Simulation summary

DFT-r2SCAN predicts that tetragonal TaYO4 (P4/nbm, tetragonal) has a formation energy of -3.54 eV/atom. Measurements on TaYO4 (M' monoclinic, P2/c) find a formation enthalpy of -2067 kJ/mol (powder, 298 K, oxide melt solution calorimetry with literature oxide enthalpies).